| compound | symmetry | system | method | remark | result | observed |
|---|---|---|---|---|---|---|
| Er1 Pr2 Si2(101) surface | P4/mbm | - | r²SCAN | - | surface formation energy 1.32 J/m2 | - |
| Br1 O1 Sc1 | Pmmn | - | optB86b-vdW | - | mean atomic volume 20.3 Å^3/atom | volume 20.36 Å³/atom (293 K, diffraction) |
| Hf1 O6 Ra4 | R-3c | - | r²SCAN | - | density 8.98 g/cm³; energy above the lowest-energy combination of other phases 61 meV atom⁻¹; cohesive energy (E_coh) 5.62 eV atom⁻¹ | - |
| Ba7 Ni1 O48 Ta16 | Cm | spin polarisation off | B3LYP | - | enthalpy of formation -3.20 eV atom⁻¹ | - |
| C1 Hf2 N1(10-14) surface | R-3m | - | learned potential, on a structure that it relaxed and DFT didn't | - | E_ads of CO (MLIP energy and geometry, no DFT relaxation) -0.61 eV | - |
| perovskite CaTiO3 | Pnma | - | HSE | - | enthalpy of formation -3.27 eV atom⁻¹ | formation enthalpy -1658.5 kJ/mol (perovskite, 298 K) |
| Zr5Ge4 | P41212 | (001) surface | r²SCAN | - | surface formation energy 1.82 J/m2 | - |
| Mn1 Ni1 O6 Y2 | P21/c | - | r²SCAN | - | calculated band gap E_g 1.90 eV | optical gap 1.68 eV (assuming direct allowed transitions, at an unstated temperature, from a Tauc plot of absorption, on a polycrystal with some impurity phases) |
| Ga2 Mg1 Te4(101) surface | I-4 | - | r2SCAN+rVV10 | may be polar | surface formation energy 0.50 J/m2 | - |
| Ga3 Pd5 | Pbam | - | GGA-PBEsol | - | magnetic moment 0.00 μB per atom | - |
| zinc-blende InP | - | substitutional Ag on the In site | the study of a defect (r2SCAN+rVV10, along one configuration coordinate) | - | defect emission linewidth (FWHM) at T = 300 K 0.20 eV; HR factor of the defect 5.6 | - |
| Mn1 O4 Se5 Th4 | I4/mmm | - | r²SCAN | - | largest local moment 4.33 μ_B; spontaneous magnetization 0.00 T; min(E_non-FM) − E_FM -19 meV per magnetic atom | - |
| La2Ni9Al | Cmmm | - | r2SCAN, from the Fermi surface | - | mean plasma frequency 2.95 eV | - |
| Pd6 S1 | P-31c | - | r2SCAN+rVV10 | - | mean atomic volume 15.1 Å^3/atom | - |
| Ge2 P2 S6 | Pc | - | HSE | - | calculated band gap E_g 2.89 eV | - |
| Au2 Cd1 Ge1 Se3 Te1 | Cm | - | HSE | - | calculated band gap E_g 0.44 eV | - |
| Cu1 N1 Ti3 | Cmcm | - | r²SCAN | - | magnetic moment 0.00 μB per atom | - |
| KAu2Cd3 | C2/m | - | DFT-LDA | - | density 8.78 g/cm³; energy above the lowest-energy combination of other phases 62 meV atom⁻¹; Fermi-level density of states 0.35 per eV per atom | - |
| anti-K2NiF4-type Sr4Sb2O | - | - | r2SCAN+rVV10 | - | density 4.78 g/cm³; energy above the lowest-energy combination of other phases -77 meV atom⁻¹; cohesive energy (E_coh) 4.15 eV atom⁻¹ | - |
| O15 Pb5 Ti4 Zr1 | Cmm2 | - | r2SCAN+U | - | relative mass loss Δm/m_0 for the first O2 release step 1.3 % | - |
| SrMgIn3 | I-4m2 | - | r2SCAN+rVV10 | - | K_0 44 GPa | - |
| Al1 La2 Pt6 | R-3m | - | r²SCAN | - | K_0 166 GPa | - |
| Hf4AlAs | I422 | - | r²SCAN | - | mean atomic volume 19.4 Å^3/atom | - |
| As3 In5 S3 | Cm | - | r²SCAN | - | enthalpy of formation -0.53 eV atom⁻¹ | - |